C5H10N2Te2 (space group C2/c) by HSE06+D3 -> calculated smallest valence-to-conduction band gap at the same k-point 2.347 eV
rhombohedral CB4Cl6O (space group R3m, #160), [0001], [11-20] shear strain component = +4.5% by HSE06+D3 -> calculated smallest valence-to-conduction band gap at the same k-point 5.460 eV, E_strained − E_unstrained 0.344 meV atom⁻¹, shear stress 0.107 GPa
orthorhombic HgBrI (space group Cmc21, #36), at 4 GPa by HSE06+D3(BJ) -> calculated smallest valence-to-conduction band gap at the same k-point 2.007 eV; vs measured: HgBrI (alloy, Cmc21) at ambient pressure: band gap = 2.7 eV (approximate absorption edge from UV-vis diffuse reflectance)
tetragonal Ti2Pt2InSb (space group I-42d, #122) by AK13 -> calculated smallest valence-to-conduction band gap at the same k-point 0.864 eV
rhombohedral LaInS2 (space group R-3m, #166), +1.5% equibiaxial strain in (0001) by GW (G0W0@PBEsol) -> calculated smallest valence-to-conduction band gap at the same k-point 2.530 eV
monoclinic Zn3SbI3 (space group Pm, #6) by HSE12 -> calculated smallest valence-to-conduction band gap at the same k-point 2.117 eV
C6H8N10O10 (space group P-1), -1.6% biaxial strain in the (010) plane by HSE06+D3 -> calculated smallest valence-to-conduction band gap at the same k-point 3.557 eV, E_strained − E_unstrained 0.979 meV atom⁻¹, average in-plane normal stress (+ tensile, − compressive) -0.624 GPa
monoclinic ordered GeSe0.5Te0.5 (space group P21/m, #11), [100], [010] shear strain component = +2.25% by r2SCAN+rVV10 -> calculated smallest valence-to-conduction band gap at the same k-point 0.347 eV
monoclinic SbB3N4 (space group Cm, #8) by r2SCAN+rVV10 -> calculated smallest valence-to-conduction band gap at the same k-point 0.619 eV
C2H6Cd (space group P21/c), at 6 GPa by HSE06+D3(BJ) -> calculated smallest valence-to-conduction band gap at the same k-point 5.026 eV
β-CsSnBr3 by M06-2X -> calculated smallest valence-to-conduction band gap at the same k-point 3.399 eV
tetragonal Li2CuPS4 (space group I-42m, #121) by WC -> calculated smallest valence-to-conduction band gap at the same k-point 1.808 eV
alpha-AgSbS2 (space group C2/c, #15), initial space group C2/c by DFT (PBEsol) -> calculated smallest valence-to-conduction band gap at the same k-point 1.172 eV; vs measured: band gap = 1.7 eV (miargyrite)
triclinic C18H14O2S2 (space group P-1, #2) by r2SCANh -> calculated smallest valence-to-conduction band gap at the same k-point 1.879 eV
monoclinic Si (space group C2/m, #12) by evGW@r2SCAN -> calculated smallest valence-to-conduction band gap at the same k-point 1.225 eV; vs measured: Si (diamond, Fd-3m): smallest direct gap = 3.4 eV (approximate)
orthorhombic AuAlSTe (space group I212121, #24) by M11 -> calculated smallest valence-to-conduction band gap at the same k-point 5.506 eV